Computed values

Calculations on Al at the Zn position in RhZnSn (No. 216) (1/8 substitution) with HSE12s yield an electronic density of states near the Fermi level (within about 0.4 eV) of 0.379 states/eV per atom.

Calculations on the (110) surface plane of InGa2Al2N5 (No. 107) (film thickness 6.4 Å) with PBEsol yield a calculated lowest direct bandgap of 0.743 eV.

Calculations on a neutral interstitial N atom in Hf6NbC7 (No. 166) (supercell size: 42 atoms) with HSE06 yield an electronic density of states near the Fermi level (within about 0.4 eV) of 0.184 states/eV per atom.

Calculations on Ag at the In position in SrMg2PtIn (No. 107) (1/5 substitution) with TM yield an electronic density of states near the Fermi level (within about 0.4 eV) of 0.513 states/eV per atom.

With LDA, we obtain for YbRu2Ge2 (I4/mmm) an electronic density of states near the Fermi level (within about 0.2 eV) of 0.459 states/eV per atom.

Calculations on Cs3RbSc4S8 (No. 160) with HSE06 yield a D_calc of 3.737 g/cm^3, a ⟨dNN⟩ of 2.803 angstrom, an a of 7.725 angstrom, a unit-cell parameter c of 23.74 angstrom, a mean interatomic distance between cesium and its 13 nearest neighbouring atoms of 3.664 angstrom and a mean interatomic distance between rubidium and its 13 nearest neighbouring atoms of 3.655 angstrom.

Calculations on TaPd3 (P63/mmc) with PET-OMat-S (machine-learned potential) yield a K0 of 210 GPa.

Calculations on the (100) surface of MnCo5Ga2 (I4/mmm) (8.0 Å film) with PBEsol yield a magnetization M of 1.16 μ_B/atom.

With HSE06, we obtain for Cd substituting for Zn in ZnO2 (Pa-3) (1 in 16) a substitution energy of 1.08 eV.

With r²SCAN+rVV10, we obtain for the (110) surface plane of Lu2Zr2O7 (No. 12) (film thickness 10.9 Å) an electron affinity of 2.91 eV.

With r²SCAN+SOC, we obtain for the (0001) surface plane of MgIr2Sn2 (No. 164) (film thickness 10.8 Å) a work function of 4.70 eV.

With HSE06+D3(BJ), we obtain for a neutral Hf vacancy (next to 3 S, 1 Se and 2 Te) in Hf4S5Se2Te (No. 8) (24 atoms per supercell, pure elements as reference) (remark: doubtful: it includes the strain energy of another functional's geometry) a defect formation enthalpy ΔHf of 5.64 eV.

Calculations on CaC2-III (No. 12) with HSE06 yield an a of 7.199 angstrom, a lattice constant b of 3.834 angstrom and a unit-cell parameter c of 7.378 angstrom. In the lab, it shows a = 7.226, b = 3.853, c = 7.376 Å (X-ray powder diffraction refinement, on the paper's own axes).

Calculations on the (11-20) surface of TiVMo2N4 (P-6m2) (7.0 Å film) with PBEsol yield an electronic density of states near the Fermi level (within about 0.2 eV) of 0.589 states/eV per atom.

Calculations on the (101) surface of Rh5Zn4Si (P4/mmm) (8.7 Å film) with HISS yield an electronic density of states near the Fermi level (within about 0.2 eV) of 0.300 states/eV per atom.

With OFR2, we obtain for a neutral Nb vacancy in Nb4AlB (No. 124) (24 atoms per supercell, pure elements as reference) (remark: doubtful: it includes the strain energy of another functional's geometry) a defect formation enthalpy ΔHf of 4.05 eV.